When Ba2SiTeS3 (Cc) is calculated with DFT-LDA (remark: doubtful: it includes the strain energy of another functional's geometry), the energy relative to the composition-weighted average of Ba2SiS4 and Ba2SiTe4 in their Ama2 forms is -15.12 meV per atom.
We ran DFT-LDA on the (110) facet of AgCu3 (P4/mmm) (d_slab = 11.4 Å) (remark: doubtful: it includes the strain energy of another functional's geometry) and found that its surface energy is 1.63 J/m^2.
When NaAgC2 (P4/mmm) is calculated with hybrid DFT (HSE06), the calculated minimum direct energy gap is 2.840 eV.
We ran MACE-MPA-0 (machine-learned potential) on neutral Li at an interstitial site (Li_i) in HfGe3O8 (P2/m) (relative to the pure elements, supercell of 48 atoms) and found that its defect formation enthalpy ΔH_f is -1.58 eV.
When Al-site Ga (GaAl) (6-fold site) in Ba7Al13 (P-3m1) (1/26 substitution) is calculated with DFT-LDA, the DOS within ~0.4 eV of E_F is 0.484 states/eV per atom.
We ran DFT (r2SCAN) on a neutral vacancy on the O sublattice (VO) (site 2 of 2) in PtNi3O6 (R3) (40-atom supercell) and found that its net spin magnetic moment per cell is 0.000 μ_B and its maximum spin magnetic moment on a single atom is 1.621 μ_B.
When MgFeBi2O6 (R3) is calculated with DFT (r2SCAN), the lattice parameter along the a axis is 5.547 angstrom and the lattice parameter c is 13.76 angstrom.
When the (101) facet of Hf4MoGe3 (I4/mcm) (d_slab = 9.3 Å) is calculated with hybrid DFT (HSE06) (remark: doubtful: it includes the strain energy of another functional's geometry), the surface energy is 1.94 J/m^2.
When the (10-10) facet of ScZr2N3 (P-3m1) (d_slab = 8.3 Å) is calculated with r2SCAN+SOC, the DOS within ~0.2 eV of E_F is 0.412 states/eV per atom.
When the (001) facet of Fr5HF4 (I4/m) (d_slab = 9.2 Å) is calculated with HISS, the electron affinity χ is 0.57 eV.
When Yb6O6SeS2 (P-31m) is calculated with M11, the energy at which optical absorption first reaches 10 per micrometre is 9.829 eV, the reflectance R at λ = 589 nm is 9.421 %, the optical constant n at 589 nm is 1.886, the optical extinction coefficient at a wavelength of 589 nm is 0.000, the optical constant n at 193 nm is 2.058 and the optical extinction coefficient at a wavelength of 193 nm is 0.000.
We ran hybrid DFT (HSE06) on the (11-20) facet of InSnSb (P63mc) (d_slab = 4.2 Å) (remark: doubtful: it includes the strain energy of another functional's geometry) and found that its surface energy is 0.34 J/m^2.
We ran DFT (r2SCAN) on I-site Te (TeI) in Cu2HgBr3I (P1) (1/5 substitution) and found that its lattice parameter along the a axis is 5.942 angstrom, its cell parameter along the b axis is 5.976 angstrom, its lattice parameter c is 6.983 angstrom, its mean dopant-site bond length (CN = 3) is 2.537 angstrom and its ΔV_atom/V_atom is -0.024 %.
We ran SevenNet-l3i5 (machine-learned potential) on Hf2NbAg (P4/mmm) (remark: doubtful: it relaxed to a cell whose proportions differ from the given one's by over 8%; without LO-TO splitting) and found that its highest Γ-point phonon frequency is 184 cm-1.
When the (110) surface of NbRhCoGa (F-43m) (6.4 Å film) is calculated with PET-OMat-S (machine-learned potential), the surface energy is 1.70 J/m^2.
We ran hybrid DFT (HSE06) on a neutral As vacancy in a sheet of AsP (32-atom cell, P-rich) (remark: doubtful: it includes the strain energy of another functional's geometry) and found that its defect formation enthalpy ΔH_f is 3.46 eV.
We ran hybrid DFT (HSE06) on Li-site Ru (RuLi) in dilithium oxide (Fm-3m) (1/32 substitution) and found that its calculated widest gap in the density of states around E_F is 2.993 eV, its calculated occupied-unoccupied gap is 2.993 eV and its net spin magnetic moment per cell is 3 μ_B. In the lab, undoped Li2O (Fm-3m) shows an optical gap of 6.6 eV (optical absorption).
We ran DFT (PBEsol) on Pd-site Mo (MoPd) in CsCl-type PdCu (1/16 substitution) and found that its lattice parameter along the a axis is 2.963 angstrom, its mean dopant-site bond length (CN = 8) is 2.578 angstrom and its ΔV_atom/V_atom is 0.073 %.
When Mo-site Ge (GeMo) in rocksaline MgMoN2 (12.5% Ge-doped) is calculated with DFT (r2SCAN), the lattice parameter along the a axis is 2.924 angstrom, the lattice parameter c is 10.47 angstrom, the mean dopant-site bond length (CN = 6) is 2.098 angstrom and the ΔV_atom/V_atom is 0.500 %.
When a neutral vacancy on the Ta sublattice (VTa) in TaSn2 (I4/mcm) (24-atom supercell) is calculated with DFT (PBEsol), the DOS within ~0.4 eV of E_F is 0.639 states/eV per atom.
We ran DFT (PBEsol) on GaAl2C (P63/mmc) and found that its V/N is 13.3 A^3/atom.
We ran MS-B86bl on Pt2Si3 (P63/mmc) and found that its DOS within ~0.4 eV of E_F is 0.267 states/eV per atom.
When Ba2GeO4 (P21/m) is calculated with hybrid DFT (HSE06), the mass per unit volume is 5.362 g/cc, the average nearest-neighbor distance ⟨d_NN⟩ is 2.016 angstrom, the lattice parameter along the a axis is 5.930 angstrom, the cell parameter along the b axis is 6.095 angstrom, the lattice parameter c is 7.483 angstrom and the lattice parameter β (conventional cell) is 109.6 °. As measured, Ba2GeO4 (orthorhombic, Pnma) has a density of 5.71 g/cm³.
We ran HISS+SOC on the (100) surface of Ta4CoSi (I422) (12.2 Å film) and found that its DOS within ~0.2 eV of E_F is 0.452 states/eV per atom.
We ran r2SCAN+D3(BJ)-ATM on V5W4Ru (P4/mmm) and found that its DOS within ~0.2 eV of E_F is 0.542 states/eV per atom.
We ran LDA+U on the (100) facet of copper(II) tantalate (P-1) (d_slab = 14.6 Å) (remark: not the ground state) and found that its total magnetic moment per atom is 0.11 Bohr magnetons per atom.
We ran vdW-DF-C09 on the (101) facet of NiGe4 (P4/nbm) (d_slab = 7.6 Å) (remark: doubtful: it includes the strain energy of another functional's geometry) and found that its surface energy is 0.87 J/m^2.
We ran hybrid DFT (HSE06) on cesium hexafluorostannate(IV) (Fm-3m) and found that its calculated widest gap in the density of states around E_F is 8.119 eV, its calculated occupied-unoccupied gap is 8.119 eV, its Voigt–Reuss–Hill shear modulus is 5.09 GPa, its polycrystalline Young's modulus (Hill) is 13.46 GPa, its elastic modulus C11 is 19.93 GPa and its elastic modulus C12 is 8.97 GPa.
We ran DFT (PBEsol) on the (010) facet of Ba3CuIn (C2/m) (d_slab = 8.6 Å) and found that its calculated band-gap energy is 0.00 eV.
We ran vdW-DF-C09 on the (010) facet of CuZn3Ga (Cmcm) (d_slab = 11.5 Å) (remark: doubtful) and found that its DOS within ~0.2 eV of E_F is 0.318 states/eV per atom.
When Sr2ScBiO6 (P21/c) is calculated with r2SCAN+D3(BJ)-ATM, the ΔE_f is -2.73 eV/atom.
We ran DFT (PBEsol) on the (110) facet of MgSc5Ni4 (P4/mmm) (d_slab = 8.9 Å) and found that its surface energy is 1.34 J/m^2.